Hf4C2SbAs [P-6m2], (11-20) surface, 5.1 Å film
functional: hybrid DFT (HSE06)
remark: doubtful: it includes the strain energy of another functional's geometry
surface energy: 2.1 J/m²

TiPt9Pd2 [P4/mmm], neutral Pd vacancy, 24-atom cell, from the pure elements
functional: DFT (PBEsol)
defect formation energy: 1.0 eV

Mo3RuC2N2 [P-3m1], Sn substituting for Mo (next to 3 C and 3 N), 1 in 12
functional: DFT (r2SCAN)
lattice constant a: 2.918 Å
lattice constant c: 11.22 Å
mean distance from the doped site to its 6 nearest neighbours: 2.325 Å
change in volume per atom: 2.124 %

Ba4CeMn3O12 [R-3m]
functional: DFT (PBEsol)
remark: not the ground state
computed widest gap near the Fermi level: 0.890 eV
computed gap between filled and empty levels: 0.890 eV

Ag2N2C2SO [Pm, monoclinic]
functional: MS0
mean electron mass: 0.68 electron masses

MoWS4, neutral antisite sulfur on the tungsten sublattice in a sheet, 24 atoms/cell
functional: DFT (r2SCAN)
electron affinity: 5.3 eV

ScSeCl, neutral antisite chlorine on the selenium sublattice in a sheet, 36 atoms per supercell, pure elements as reference
functional: hybrid DFT (HSE06)
remark: doubtful: it includes the strain energy of another functional's geometry
defect formation energy: 0.5 eV

antiferrodistortive TiSrO3
functional: TPSSh
computed widest gap near the Fermi level: 2.812 eV
computed gap between filled and empty levels: 2.812 eV
lab value: band gap 3.22 eV (perovskite, single crystal, 8 K, photoluminescence)

Ga10NiCoSc2 [P4/mmm, tetragonal]
functional: r²SCAN+SOC
density of states within about 0.4 eV of the Fermi level: 0.308 states/eV per atom

CrMoW2N4 [P-6m2, hexagonal], neutral missing tungsten atom, 32 atoms per supercell, pure elements as reference
functional: DFT (r2SCAN)
defect formation energy: -0.5 eV

Bi4Si3O12 [I-43d, cubic], scandium substituting for bismuth, substitution level 1/8
functional: SCAN+rVV10
substitution energy: -5.9 eV

stannite SnCdAg2S4, bismuth substituting for sulfur, substitution level 1/16
functional: DFT (PBEsol)
substitution energy: 1.7 eV

Al5Y4La [P4/mmm, tetragonal]
functional: HISS
density of states within about 0.4 eV of the Fermi level: 0.328 states/eV per atom

Nb3Si2 [P4/mbm], (100) surface, 16.8 Å film
functional: PET-OMAD-S (machine-learned potential)
surface energy: 2.6 J/m²

NiLaSiN [P4/nmm, tetragonal], (100) surface, slab thickness = 5.7 Å
functional: DFT (r2SCAN)
density of states within about 0.2 eV of the Fermi level: 0.446 states/eV per atom

Ga3Al3P2As4 [Pmm2]
functional: DFT (LDA)
computed widest gap near the Fermi level: 1.282 eV
computed gap between filled and empty levels: 1.282 eV